Q: What does DFT (PBE) give for SnSiO4 [Cmmm] (+0.5% biaxial strain in the (010) plane)?
A: The average volume per atom is 10.3 Å^3/atom.

Experiment gives unstrained LiC (Immm) a volume of 11.99 Å³/atom (diffraction).
Q: What does PBE+D3 give for LiC [Immm, #71] (+1.2% biaxial strain in the (001) plane)?
A: The average volume per atom is 11.7 Å^3/atom.